Computed values

crystal	symmetry	system	method	electron work function [eV]	experiment
orthorhombic Cu2GeS2Te(100) surface	Imm2, #44	thickness t = 5.9 Å	PBEsol	5.25	-
Ta3NbC2N2	P-6m2	(11-20) surface, 6.0 Å film	r2SCAN	4.37	-
orthorhombic cerium monosilicide(010) surface	Pnma, #62	thickness t = 5.8 Å	PBEsol	3.24	-
monoclinic intermetallic HfAu5(010) surface	C2/m, #12	thickness t = 7.9 Å	LDA	4.62	-
4H(a)-tantalum(IV) selenide	-	two-dimensional crystal, number of layers: 2	GAM	5.27	TaSe2 (P63/mmc): work function 5.5 eV (film, 4 layers, in-situ ultraviolet photoemission)
tetragonal intermetallic LaAu2Ag2(100) surface	I4/mmm, #139	thickness t = 10.0 Å	r2SCAN	3.53	-
intermetallic Au2InSn	-	thin film exposing the (100) face, t_film ≈ 8 Å, surface ∥ parent {11-20}_hex, Ag replacing the outermost In	PBEsol	4.49	-
hexagonal intermetallic YPtNi(10-10) surface	P-62m, #189	thickness t = 17.6 Å	HSE06	3.34	-